Computed values

crystal, symmetry, case, theory, volume [Å³/atom], experimental value
TiMoCoAl, Pmmm, +1.5% biaxial strain in the (010) plane, PBE, 14.3, -
ScY, P6̄m2, (0001) plane strained biaxially by -1.2%, SCAN, 28.4, -
Cu₂NiSn, F4̄3m, -, r2SCAN, 13.4, Cu2NiSn (Fm-3m): volume = 13.26 Å³/atom (diffraction)
AlAs₃B₂, P3̄m1, -, PBE+D3(BJ), 16.2, -
TiSi3O8, P2/m, -, PBEsol, 8.5, -
BaBiFeO₆Pb, F4̄3m, "AFM, alternating (001) planes", PBEsol, 13.8, -
NiGa2S4, C2/m, +1.5% uniaxial strain along [010], rev-vdW-DF2, 19.6, -
CGe₂Si₂Ta, P3m1, -, PET-OMAD-S (machine-learned potential), 15.3, -
Sc2InAlO6, P-6m2, -, r2SCAN, 11.7, -
Co₂Fe₃Mn, P3̄m1, (0001) plane strained biaxially by +1.5%, PBEsol, 11.2, -
GeN₄Si₂, I4̄2d, -, SevenNet-0 (machine-learned potential), 10.3, -
Sn3ZrPtS7, I4mm, -, PBEsol, 22.8, -
C3Si, P-4m2, -, RPBE, 8.2, -
AlGaInP₃, P3m1, -, PBEsol, 21.9, -
S, P3₁21, -, PBE+D3, 26.3, S (Fddd): volume = 25.32 Å³/atom (diffraction)
Ca2SrSnF8, P4mm, -, PBE+D3(BJ), 15.4, -
Hg₂SSe, Pmn2₁, -, PET-OMat-S (machine-learned potential), 28.9, -
AlCrMo, I4mm, -, optB88-vdW, 14.1, -
rocksalt ClLi, -, (110) plane strained biaxially by -1%, LDA, 15.1, unstrained ClLi (Fm-3m): volume = 17.00 Å³/atom (diffraction)
Hf₂SSeSi₂, P4mm, -, MACE-MPA-0 (machine-learned potential), 17.3, -
InN₆Sc₅, P2/m, (001) plane strained biaxially by +1.6%, PBE, 12.0, -
CGe₆Sn, P3m1, +3% [0001] uniaxial strain, PBEsol, 21.6, -
ScGaN2, P4/mmm, -0.8% uniaxial strain along [110], PBEsol, 10.5, -
tetragonal GeS2, I-42d, -, PBE+D3(BJ), 22.9, volume = 22.88 Å³/atom (diffraction)